Calculated properties

crystal	space group	case	method	remark	result	experiment
GaB3N2P2	P-6m2	-	HSE03	-	computed energy band gap 0.99 eV	-
V4CrN5	I4/m	-	DFT (LDA)	doubtful: it includes the strain energy of another functional's geometry	formation energy per atom -1.48 eV per atom	-
LiLaSn2O6	I-42m	-	DFT-PBE	-	V/N 13.4 Å³/atom	-
Bi2SiO5	Cmc21	-	DFT-PBEsol	-	computed energy band gap 2.63 eV	-
Pd2InGe	Pmn2_1	-	MS2	doubtful: it includes the strain energy of another functional's geometry	formation energy per atom -0.52 eV per atom	-
InBN2	R3m	-	hybrid DFT (HSE06)	-	computed smallest direct gap 1.909 eV	-
K3TeF	Pm-3m	ε_biax = -2.4% in the (001) plane	DFT-PBEsol	-	electron effective mass 0.27 m₀	-
TaVO4	Cmmm	-	hybrid DFT (HSE06)	-	maximum local spin moment 1.833 μB	-
cobalt triphosphide (CoP3)	Im-3	ε_biax = +1.5% in the (111) plane	DFT (r2SCAN)	doubtful	DOS within ~0.4 eV of EF 0.040 states/eV per atom	-
cubic perovskite strontium stannate	-	-	DFT-PBEsol	-	formation energy per atom -2.29 eV per atom	-
tellurium (Te)	Pmma	-	DFT-PBE	-	DOS within ~0.2 eV of EF 0.559 states/eV per atom; polycrystalline shear modulus in the Voigt-Reuss-Hill approximation 8.83 GPa; E_Hill 24.27 GPa; Hill-averaged Poisson ratio 0.374; polycrystalline longitudinal sound velocity 2.600 km/s; isotropic aggregate VS 1.165 km/s	Te (P3121): longitudinal speed of sound 2610 m/s; Te (P3221): transverse speed of sound 1.41 km/s (polycrystal, 98% dense, ultrasonic pulse-echo); Te (hexagonal, P3121): Young's modulus 41.16 GPa, Poisson's ratio 0.33; Te (trigonal, P3121): shear modulus 16 GPa
BaCa3Al2Nb2O12	I4mm	-	SevenNet-l3i5 (machine-learned potential)	-	formation energy per atom -2.85 eV per atom	-
gallium telluride (GaTe)	R3m	lattice parameters set to GaSe values	r2SCAN+D4	-	computed smallest direct gap 2.427 eV	GaTe (P63/mmc): smallest direct gap 1.45 eV (film, optical transmission)
FeCo3Zn4O8	Cm	-	PBE+U	-	formation energy per atom -1.55 eV per atom	-
NiCuAl2	P4/mmm	ε_biax = +2% in the (001) plane	DFT-PBE	-	DOS within ~0.2 eV of EF 0.261 states/eV per atom; E_strain 4.268 meV atom⁻¹; average in-plane normal stress (+ tensile, − compressive) 2.581 GPa	-
ZrMoSe2Te2	Pm	-	DFT (LDA)	-	formation energy per atom -0.66 eV per atom	-
NbSTe	P-6m2	-	rVV10	without LO-TO splitting	maximum zone-center phonon frequency (no LO-TO splitting) 351 cm^-1	-
SnSiO4	Pmmm	at p = 20 GPa	DFT-PBE	-	V/N 9.6 Å³/atom	-
Ba2Zn3As2O2	I4/mmm	on the lattice of Sr2Zn3As2O2	SevenNet-0 (machine-learned potential)	-	lowest ω_opt(Γ) (< 0 if imaginary) 44.15 cm^-1	-
CrSO3F	Pnma	-	PBE+U	-	lattice parameter a 5.876 Å; unit-cell parameter b 5.520 Å; lattice parameter c 11.38 Å	-
beta-gallium selenide	P6_3/mmc	ε_biax = -0.8% in the (0001) plane	vdW-DF-cx	-	computed smallest direct gap 0.983 eV	unstrained GaSe (P63/mmc): smallest direct gap 1.97 eV (powder, diffuse reflectance)
TiIrO3	R3c	-	DFT-PBEsol	-	magnetic moment 0.17 Bohr magnetons per atom	-
Al4PSb3	Pmm2	ε_biax = +1% in the (001) plane	DFT (r2SCAN)	-	electron effective mass 0.26 m₀	-
PdPt2Ni	Pmmm	-2.4% uniaxial strain parallel to [010]	DFT (LDA)	doubtful	E_strain 3.070 meV atom⁻¹; tension-positive uniaxial stress -2.846 GPa	-
InGaZnO4	R3m	+2% uniaxial strain along [11-20]	r2SCAN+rVV10	-	computed smallest direct gap 1.624 eV	unstrained InGaZnO4 (R-3m): band gap 3.27 eV (powder, optical gap)
lead titanate (PbTiO3)	R3m	-	DFT (LDA)	-	formation energy per atom -2.58 eV per atom	PbTiO3 (macedonite, P4mm): formation enthalpy -1198.7 kJ/mol (298.15 K)
Al3P2As	P3m1	-	DFT-PBEsol	doubtful: it includes the strain energy of another functional's geometry	formation energy per atom -0.52 eV per atom	-
NiPd	P-6m2	-	DFT (r2SCAN)	doubtful	Fermi velocity averaged over the Fermi surface 2.399 10⁵ m/s	-
TiSiO4	F-43m	-	DFT (LDA)	-	computed smallest direct gap 4.347 eV	-
MnNi3Ge2O8	Pmc2_1	-	PBE+U	-	formation energy per atom -1.77 eV per atom	-
SbFeO3	R3c	without spin polarization	DFT (r2SCAN)	doubtful: it includes the strain energy of another functional's geometry	energy relative to the ferromagnetically initialized state 548.0 meV per Fe atom	-
Si2GeO6	C222	ε_biax = +1% in the (001) plane	DFT (r2SCAN)	-	electron effective mass 0.54 m₀	-